DFT results

Calculations on rhombohedral MnNi (R-3m) with PBEsol (remark: not the ground state; doubtful) yield an average volume per atom of 10.3 Å³/atom. Measurements on MnNi (P4/mmm) find a volume of 11.89 Å³/atom (diffraction).
Calculations on orthorhombic ordered Ta0.125Nb0.875N (Pmm2) (uniaxial strain ∥ [010]: +3%) with PBEsol yield an average volume per atom of 10.6 Å³/atom.
With MACE-MPA-0 (machine-learned potential), we obtain for tetragonal SmZnSi (P4/nmm) a heat of formation of -0.55 eV/atom.
With PET-OMat-S+D3(BJ) (machine-learned potential), we obtain for trigonal Ga2AlSbAs2 (P3m1) (uniaxial strain ∥ [11-20]: -2%) a lowest zone-centre optic mode frequency (negative when imaginary) of 44.41 1/cm.
Calculations on tetragonal Pb2NbTiO6 (P4/mmm) (+3.6% isotropic strain within the (110) plane) with PBEsol yield a strain energy of 27.87 meV/atom and a ⟨σ_∥⟩ (tension positive) of 9.708 GPa.
Calculations on trigonal Ga2NP (P3m1) with PET-MAD-S 1.6+D3(BJ) (machine-learned potential) yield an average volume per atom of 15.3 Å³/atom.
Calculations on orthorhombic NbMo2WSe8 (Pmm2) with GFN1-xTB (tight binding) yield a density of states within about 0.4 eV of the Fermi energy of 0.389 states/eV per atom.
Calculations on tetragonal CsYSn2O6 (I-42m) with PBE (remark: doubtful) yield a m_h* (harmonic average over directions) of 2.662 mₑ.
With PBEsol, we obtain for Nb2TiRe (P2/m) a lowest zone-centre optic mode frequency (negative when imaginary) of 147.3 1/cm.
Calculations on trigonal InGa2P2As (P3m1) with MACE-MPA-0 (machine-learned potential) yield a lowest zone-centre optic mode frequency (negative when imaginary) of 57.86 1/cm.
Calculations on a nanosheet of SnGeBi4Te8 (uniaxially strained in-plane by +2%, normal to a shortest lattice vector, remaining dimensions unchanged) with PBEsol (remark: doubtful) yield a conduction band minimum below the vacuum level of 5.08 eV.
Calculations on monoclinic Fe2GeS2Se (Pc) (uniaxial strain ∥ [001]: -2.4%) with PBEsol (remark: doubtful) yield an effective mass of electrons of 1.28 mₑ.
With HSEsol, we obtain for trigonal ScYN2 (P3m1) a theoretical E_g (direct) of 2.806 eV.
Calculations on rhombohedral Cr3PO7 (R3m) with MACE-MPA-0 (machine-learned potential) yield a lowest zone-centre optic mode frequency (negative when imaginary) of -94.39 1/cm.
With rSCAN, we obtain for Hf2Ti3CN4 (R-3m) a density of states within about 0.2 eV of the Fermi energy of 0.365 states/eV per atom.
With PBE, we obtain for B1 KBr a mean clamped-ion dielectric constant of 2.506, a direction-averaged n(0) of 1.583 and a refractive index difference n_e − n_o of 0.000. As measured, it has an electronic permittivity of 2.33 (NaCl type) and a refractive index of 1.5594 (fcc, at 589 nm).